Computed values

At the rev-vdW-DF2 level, a slab model of the (010) surface of GeSiTi2 (film thickness ~7 Å, plane indexed on the ordered lattice, Pb replacing the outermost Ge atoms) shows a vacuum work function of 4.35 eV.

According to r²SCAN, the orthorhombic N2TaW(100) surface [No. 44] (7.3 Å thin film) has a vacuum work function of 4.70 eV.

According to WC, the tetragonal O4TiV(100) surface [No. 113] (9.1 Å thin film) (remark: doubtful) has a vacuum work function of 5.48 eV.

According to PW91, the (001) surface of Co [Fm-3m] (5.3 Å film) has a vacuum work function of 4.74 eV. As measured, Co (fcc, Fm-3m) has a work function of 5 eV.

According to PBE, a (111) film of CoSi2 (about 9 Å thick, with Ti for the outermost Si) has a vacuum work function of 2.57 eV.

According to WC, a 2D slab of rhombohedral tantalum disulfide [No. 166] (3-layer) has a vacuum work function of 5.14 eV. Experiment gives TaS2 (P63/mmc) a work function of 5.6 eV.

According to PBEsol, the trigonal CrMnTe2(10-10) surface [No. 164] (10.6 Å thin film) has a vacuum work function of 4.59 eV.

At the PBEsol level, the tetragonal CN2Ti2Zr(110) surface [No. 139] (6.6 Å thin film) shows a vacuum work function of 3.05 eV.

According to PBEsol, the tetragonal cupric oxide(101) surface [No. 131] (5.0 Å thin film) has a vacuum work function of 5.58 eV. When CuO (C2/c) is measured, the work function is 5.34 eV (photoelectric threshold of semiconductor, surface possibly not fully clean).

According to LDA, the orthorhombic PVZr(001) surface [No. 62] (11.7 Å thin film) has a vacuum work function of 3.60 eV.

According to PBE, the epsilon-Ag3Sn(100) surface (7.3 Å thin film) has a vacuum work function of 4.37 eV.

At the PBE level, the (110) surface of WGeSi [I4mm] (4.6 Å film) shows a vacuum work function of 4.50 eV.